Calculated properties

We ran r²SCAN on a neutral Nb antisite on the Zr site (site 1 of 2) in Zr$_{3}$Nb$_{2}$N$_{5}$ [#12] (30-atom cell, from the pure elements) and found that its formation energy E$_{f}$ is 1.52 eV.
When Tl substituting for Pb (site 1 of 4) in Pb4Sn2S3Se3 [Cm] (12.5% Tl) is calculated with PBEsol, the calculated HOMO-LUMO gap is 0.000 eV.
We ran rMS-RPBEl on a neutral U vacancy in UNi$_{4}$Zn [#216] (24-atom cell) and found that its near-Fermi-level density of states (DOS, window half-width ≈ 0.4 eV) is 1.032 states/eV per atom.
We ran rVV10 on a 2D sheet of WMo$_{2}$S$_{5}$Te [#8] (1 layer) (remark: doubtful) and found that its hole eff. mass (directional harmonic avg.) is 3.757 m_e.
When a (10-11) slab of ScCr$_{6}$Ge$_{6}$ [#191] (7.6 Å film) is calculated with PBEsol (remark: doubtful: the cells may be in different spin or electronic states, so their differences needn't come from the stated change), the γ$_{surf}$ is 1.94 J/m^2.
When a (010) slab of SnSi$_{6}$C [#8] (3.6 Å film) is calculated with TPSS, the CBM depth below vacuum is 4.19 eV.
When a (100) slab of AgZnVO$_{4}$ [#82] (5.1 Å film) is calculated with PBEsol+U, the ionization potential (IP) is 6.63 eV.
We ran MS-B86bl on Cl substituting for Se in TaMo3S6Se2 [P-6m2] (1 in 8) (remark: doubtful: it includes the strain energy of another functional's geometry) and found that its energy of substitution is -0.87 eV.
When Ti$_{3}$Se$_{3}$S$_{2}$Te [#8] is calculated with PET-OMat-S (machine-learned potential) (remark: doubtful: it includes the strain energy of another functional's geometry), the formation energy referenced to the P31m phases of Ti$_{3}$S$_{5}$Te and Ti$_{3}$Se$_{5}$Te is -4.233 meV per atom.
We ran PBEsol on Nb$_{2}$Ru [#164] and found that its near-Fermi-level density of states (DOS, window half-width ≈ 0.4 eV) is 0.621 states/eV per atom.
We ran HSE06 on Hg substituting for Ag in Ag2GeSTe2 [Cm] (1 in 12) and found that its energy of substitution is 0.38 eV.
When Mg substituting for Zn in ZnTe [P6422] (1 in 12) is calculated with HSE06 (remark: doubtful: it includes the strain energy of another functional's geometry), the energy of substitution is -0.88 eV.
When a (101) slab of Rb$_{2}$TeO$_{2}$F$_{4}$ [#87] (10.2 Å film) is calculated with HSE06, the calculated min. direct gap is 5.468 eV.
When a substitutional S impurity at the Te site (site 2 of 2) in ordered CdSe$_{0.2}$Te$_{0.8}$ [#8] (1 in 12) is calculated with PBEsol, the calculated largest eigenvalue gap in the neighborhood of the Fermi level is 0.493 eV and the calculated HOMO-LUMO gap is 0.493 eV. Experiment gives undoped CdSe0.2Te0.8 (alloy, F-43m) a band gap of 1.43 eV (photoluminescence).
When a substitutional Sn impurity at the Pb site in SrPbHf$_{2}$O$_{6}$ [#38] (1 in 4) is calculated with HSE06, the calculated largest eigenvalue gap in the neighborhood of the Fermi level is 4.254 eV and the calculated HOMO-LUMO gap is 4.254 eV.
When Co$_{2}$AlSi$_{2}$ [#164] is calculated with SevenNet-l3i5 (machine-learned potential), the cell volume per atom is 12.4 Å^3/atom.
When ScPt$_{2}$Ge [#63] is calculated with PET-OMAD-S (machine-learned potential), the elastic-constant Debye temperature T$_{D}$ is 300.0 K.
When a neutral W vacancy (14-fold site) in Nb$_{3}$W$_{2}$Mo [#99] (24-atom cell, from the pure elements) is calculated with vdW-DF-C09 (remark: doubtful: it includes the strain energy of another functional's geometry), the formation energy E$_{f}$ is 4.21 eV.
When Ti$_{2}$Nb$_{2}$MoNi [#99] is calculated with PET-OMat-S (machine-learned potential), the cell volume per atom is 16.0 Å^3/atom.
When a sheet of SnSb3Te6 [Cm] (2 layers) is calculated with r²SCAN+D3(BJ), the electron work function is 4.90 eV.
When a 2D sheet of In$_{2}$Ga$_{2}$S$_{3}$Se [#8] (1 layer) is calculated with rev-vdW-DF2 (remark: doubtful), the ionization potential (IP) is 6.45 eV.
When UBiTe [#129] is calculated with PBEsol, the net magnetic moment μ is 0.87 Bohr magnetons per atom. Experimentally, it has a saturation moment per atom of 0.7333 μB (single crystal, along c, 2 K, VSM magnetisation against field).
We ran MS0 on Ag$_{2}$InGaSeTe$_{3}$ [#1] and found that its E$_{form}$ is -0.32 eV per atom.
We ran r²SCAN+D4 on a (100) slab of MgAc$_{2}$O$_{4}$ [#139] (7.9 Å film) and found that its γ$_{surf}$ is 1.23 J/m^2.
We ran HSE12s on monoclinic uranium palladium sulfide UPd2S4 [C2/c] and found that its calculated HOMO-LUMO gap is 1.618 eV and its maximum local spin moment is 1.895 Bohr magnetons.
When a (100) slab of Zn$_{2}$NBr [#33] (12.4 Å film) is calculated with HSE06, the calculated min. direct gap is 2.791 eV. In the lab, bulk Zn2NBr (Pna21) shows a band gap of 3.28 eV.
When orthorhombic AgGaS$_{2}$ is calculated with r²SCAN, the cell volume per atom is 21.6 Å^3/atom. Experimentally, AgGaS2 (I-42d) has a volume of 21.15 Å³/atom (diffraction).
When a neutral La vacancy (14-fold site) in La3Ir4P4 [Immm] (33-atom cell) is calculated with PBEsol, the near-Fermi-level density of states (DOS, window half-width ≈ 0.4 eV) is 0.446 states/eV per atom.
We ran HSE06 on a (100) slab of Rb$_{2}$HgGeSe$_{4}$ [#82] (7.7 Å film) and found that its calculated band-gap energy is 2.28 eV.
When CuInSeS [#1] is calculated with LDA, the calculated band-gap energy is 0.00 eV. When CuInSeS (alloy, I-42d) is measured, the band gap is 1.2 eV.
We ran PBEsol on V substituting for Sr in tetragonal SrTiO3 [I4/mcm] (1 in 8) and found that its calculated largest eigenvalue gap in the neighborhood of the Fermi level is 1.863 eV and its calculated HOMO-LUMO gap is 0.000 eV. Measurements on undoped SrTiO3 (perovskite, I4/mcm) find a band gap of 3.22 eV (single crystal, 8 K, photoluminescence).
We ran r²SCAN on a substitutional Ga impurity at the Al site (site 6 of 6) in ordered AlP$_{0.875}$As$_{0.125}$ [#38] (1 in 16) and found that its energy of substitution is 0.47 eV.